ClSbSr4Te2 in I4/mmm, tetragonal, (100) biaxial strain, ε = -2.4%
functional: PBEsol
remark: doubtful
static dielectric constant: 19

zinc-blende CdSe, uniaxial strain ε = -3% along [110]
functional: SevenNet-l3i5 (machine-learned potential)
lowest optical phonon at the zone centre (negative if imaginary): 162.0 cm⁻¹

In3AlAs3N in R3m
functional: HSE06
volume: 23 Å³ per atom

CoMn2Si in F-43m, cubic, with the lattice vectors of Mn2RuSi
functional: LDA
remark: doubtful: a control may not isolate what it is meant to, or may not be quite as described
net magnetic moment: 0.8 μB per atom

SSeZr2 in Imma, orthorhombic
functional: WC
remark: doubtful: it includes the strain energy of another functional's geometry
energy of mixing from ZrS and ZrSe in the P4/nmm structure: 26.93 meV/atom

N2O3Sc4 in C2/m, monoclinic
functional: PET-OMat-S+D3(BJ) (machine-learned potential)
bulk modulus: 149 GPa

AuCl3Rb4 in Cmmm, orthorhombic
functional: HSE06
calculated smallest direct gap: 3.959 eV

rock-salt OZn in Fm-3m, cubic
functional: PBEsol+U
volume: 10 Å³ per atom
experiment: OZn (P63mc): volume 11.90 Å³/atom (298 K, diffraction)

In3Al3NP5 in P3m1, at 1.5 GPa
functional: r²SCAN
remark: without LO-TO splitting
highest zone-center phonon frequency: 532 cm⁻¹

S4SnZr in I-4, tetragonal
functional: PBEsol
bulk modulus: 10 GPa

Cu2FeGa4 in I4/mmm, tetragonal
functional: LDA
density of states within about 0.2 eV of the Fermi level: 0.463 states/eV per atom

Cu2LaSi2Y in P-3m1, trigonal
functional: PBEsol
remark: without LO-TO splitting
highest zone-center phonon frequency: 319 cm⁻¹

BaSc2Y in P4/mmm, tetragonal
functional: rMS-RPBEl
density of states within about 0.2 eV of the Fermi level: 1.999 states/eV per atom
mean Fermi velocity: 1.835 10⁵ m/s

CsI12Pb4Rb3 in Pm, monoclinic
functional: r²SCAN
calculated band gap: 2.8 eV

Ag3Au2Ir in P4/mmm, tetragonal
functional: PBEsol
formation energy: 0.2 eV per atom

GeO8Zr3 in I-42m, tetragonal, (110) biaxial strain, ε = -2%
functional: PBEsol
calculated smallest direct gap: 4.017 eV

CuLuSe2 in Pnma, orthorhombic
functional: TPSSh
calculated smallest direct gap: 2.052 eV

Na2CuPS4 in I-4
functional: r²SCAN
lowest optical phonon at the zone centre (negative if imaginary): 54.07 cm⁻¹
mean electronic relative permittivity: 4.975
long-wavelength refractive index (mean over directions): 2.231
birefringence (extraordinary less ordinary index): -0.061

Al2PSb in P-4m2, tetragonal
functional: PBEsol
volume: 24 Å³ per atom

β-Ga2O3 in C2/m, monoclinic, uniaxial ε_[100] = -2.4%, ε⊥ = 0
functional: HSE06
calculated band gap: 4.3 eV
experiment: unstrained Ga2O3 (C2/m): band gap 4.8 eV

wurtzite BAs in P63mc, at 12 GPa
functional: r2SCAN-L
calculated band gap: 1.3 eV
experiment: BAs (zincblende, F-43m) at ambient pressure: band gap 1.83 eV (single crystal, UV-Vis transmission)

KCuCl2 in I-42d, -1.5% biaxial strain in the (001) plane
functional: PBEsol
static dielectric constant: 9

CdO4Zn3 in R-3m, rhombohedral
functional: WC
remark: doubtful
hole mass (harmonic mean over directions): 0.754 m_e

CuNaSe in Cmcm, orthorhombic, pressure: 2 GPa
functional: r²SCAN
lowest optical phonon at the zone centre (negative if imaginary): 51.15 cm⁻¹
mean electronic relative permittivity: 5.989
long-wavelength refractive index (mean over directions): 2.447

BN3Zr4 in Pm-3m, cubic
functional: HSE06
density of states within about 0.2 eV of the Fermi level: 0.273 states/eV per atom

Ag2Mg3Rh in P4/mmm, tetragonal
functional: vdW-DF
calculated band gap: 0.0 eV

AsLa4PSb2 in P2/m, monoclinic
functional: r²SCAN
lattice constant a: 7.751 Å
lattice constant b: 4.475 Å
lattice constant c: 7.808 Å
density: 5.880 g/cm³
mean distance to the nearest neighbour: 3.132 Å
β of the conventional cell: 109.3 °

Cr3Ru4V in Im-3m, cubic
functional: PBEsol+SOC
remark: doubtful: the cell and its end members may not have kept one structure
energy of mixing from VRu and CrRu in the Pm-3m structure: -15.19 meV/atom

ScCu4Cd in F-43m
functional: LDA
density of states within about 0.2 eV of the Fermi level: 0.498 states/eV per atom

S2Te in C2, monoclinic, pressure: 2 GPa
functional: PBEsol on HSE06 bands with spin–orbit coupling
electron mobility at 300 K (mean over directions): 37.24 cm²/(V s)
hole mobility at 300 K (mean over directions): 113.9 cm²/(V s)

half-Heusler BiCoHf
functional: PBEsol
long-wavelength refractive index (mean over directions): 4.445
birefringence (extraordinary less ordinary index): 0.000

Br5In2K3 in I4/mmm, tetragonal, shear strain of +3.38% between the [110] and [001] directions
functional: r²SCAN
energy relative to the unstrained cell: 0.455 meV/atom
shear stress: 0.120 GPa